DFT results

r²SCAN gives Pb5MgSeTe5 [P3m1] a volume of 32 Å3/atom.
PBEsol gives W16AgAu [C2/m] a volume of 16 Å3/atom.
PBEsol gives Zr3AlN [Cmcm] a volume of 17 Å3/atom.
MACE-MPA-0 (machine-learned potential) predicts that NaLi2YP2 [P-3m1] has a volume of 18 Å3/atom.
SevenNet-l3i5 (machine-learned potential) gives HgZn4S2Se3 [R3m] (-2.4% biaxial strain in the (10-10) plane) a volume of 23 Å3/atom.
r²SCAN gives MgPd3 [Pmmn] a volume of 15 Å3/atom.
PBEsol predicts that Co4PtAl5 [P4/mmm] has a volume of 12 Å3/atom.
PBEsol predicts that TiNb2Ru4Al [R-3m] (-2% biaxial strain in the (0001) plane) has a volume of 14 Å3/atom.
HSE06 predicts that BaPdAuGa [R3m] has a volume of 25 Å3/atom.
PBEsol predicts that Cu2InGaSe2Te2 [C2] has a volume of 25 Å3/atom.
PBEsol predicts that Zr3InN2 [P6_3/mmc] (at 4 GPa) has a volume of 15 Å3/atom.
rVV10 gives C7H5Br2NO2 [P-1] (+2% uniaxial strain along [010]) a volume of 12 Å3/atom. When unstrained C7H5Br2NO2 (P-1) is measured, the volume is 12.35 Å³/atom (293 K, diffraction).
SOGGA11 predicts that magnesium boronitride [P4/mmm] (-0.75% biaxial strain in the (100) plane) has a volume of 11 Å3/atom. In experiments on unstrained Mg3BN3 (P63/mmc), the volume is 12.46 Å³/atom (diffraction).
r²SCAN gives Zr2MoSi2 [C2/m] a volume of 18 Å3/atom.
r²SCAN predicts that IrRh2CoAl4 [R-3m] has a volume of 13 Å3/atom.
PBEsol gives RbAg2AuS2 [C2/c] a volume of 27 Å3/atom.